Computed values

Q: What does r²SCAN+D3(BJ) give for Bi2Se2Te (R3m) ((0001) biaxial strain, ε = +1%)?
A: The volume is 31.1 Å³ per atom.
In the lab, unstrained Bi2Se2Te (R-3m) shows a volume of 29.43 Å³/atom (diffraction).

Q: What does DFT (r2SCAN) give for LuScC3N6 (R3)?
A: The volume is 14.4 Å³ per atom.

Task: estimate the DFT (r2SCAN) result for CoPtNi2Si4 (I4mm).
Answer: volume 12.0 Å³ per atom

Task: estimate the r²SCAN+D3(BJ) result for C4H6O2 (P21/c) (under 1.5 GPa) (remark: doubtful: the cell isn't fully relaxed).
Answer: volume 7.6 Å³ per atom
In experiments on C4H6O2 (P21/c) at ambient pressure, the volume is 8.96 Å³/atom (180 K, diffraction).

Task: estimate the DFT (r2SCAN) result for Ru5Co7 (P3m1).
Answer: volume 12.1 Å³ per atom

Q: What does HSE06+D3 give for C28H30O2S2 (P-1)?
A: The volume is 9.5 Å³ per atom.
In experiments on C28H30O2S2 (P-1), the volume is 9.95 Å³/atom (293 K, diffraction).

Q: What does PET-OMat-S (machine-learned potential) give for ScZn3AlO6 (R3m) (at 4.5 GPa)?
A: The volume is 11.3 Å³ per atom.

Q: What does optB88-vdW give for A15 Nb3Ge (Pm-3n)?
A: The volume is 17.2 Å³ per atom.
In experiments on it, the volume is 17.25 Å³/atom (diffraction).

Task: estimate the DFT-PBEsol result for lead iodide (Pnma).
Answer: volume 37.1 Å³ per atom
Experiment gives PbI2 (R-3m) a volume of 41.84 Å³/atom (diffraction).

Q: What does DFT (LDA) give for PbSnS2 (Amm2) ((001) biaxial strain, ε = +0.5%)?
A: The volume is 23.5 Å³ per atom.

Q: What does HSEsol give for La2NiSb (Pnma) ([001] axis strained uniaxially by +1%)?
A: The volume is 26.9 Å³ per atom.

Task: estimate the PET-OMat-S (machine-learned potential) result for Co2PdPtNi5 (P-1) (P-1 chemical order, 0% hetero-pairs).
Answer: volume 11.9 Å³ per atom

Task: estimate the PET-OMat-S (machine-learned potential) result for Mn3Co3Ni2 (Immm) ((100) biaxial strain, ε = +2%).
Answer: volume 11.7 Å³ per atom

Task: estimate the DFT (r2SCAN) result for W2VCo2Si4 (P3m1).
Answer: volume 14.4 Å³ per atom

Q: What does DFT-PBEsol give for lanthanum copper oxysulfide (P4/nmm)?
A: The volume is 16.2 Å³ per atom.
When it is measured, the volume is 17.00 Å³/atom (diffraction).

Q: What does PET-MAD-S 1.6 (machine-learned potential) give for BaPdSn2 (Cmcm)?
A: The volume is 27.8 Å³ per atom.

Q: What does LAK give for NbWCN (P3m1) (under 12 GPa)?
A: The volume is 10.7 Å³ per atom.

Q: What does hybrid DFT (HSE06) give for Ca4FeNi2C5 (C2/m) (-3% biaxial strain in the (001) plane) (remark: not the ground state; doubtful: the run may have ended in a false, metastable or unconverged electronic or spin state)?
A: The volume is 15.8 Å³ per atom.

Q: What does hybrid DFT (HSE06) give for Ag9Al5Si (R3)?
A: The volume is 18.1 Å³ per atom.

Q: What does r²SCAN+D3(BJ) give for Pt5SSe8Te (P3m1) (+1% biaxial strain in the (0001) plane)?
A: The volume is 21.0 Å³ per atom.

Q: What does PET-OMat-S (machine-learned potential) give for MnCu3Fe6Al6 (C2) ((010) biaxial strain, ε = -1%)?
A: The volume is 11.9 Å³ per atom.

Q: What does hybrid DFT (HSE06) give for MgHg3Te4 (P-43m)?
A: The volume is 34.9 Å³ per atom.

Q: What does HSE06+D3(BJ) give for C6H10N22O4 (P-1) (under 3 GPa)?
A: The volume is 8.7 Å³ per atom.
Experimentally, C6H10N22O4 (P-1) at ambient pressure has a volume of 10.11 Å³/atom (173 K, diffraction).

Q: What does DFT (LDA) give for Pb2CdBr6 (P-31m) ([11-20] axis strained uniaxially by -1%)?
A: The volume is 29.9 Å³ per atom.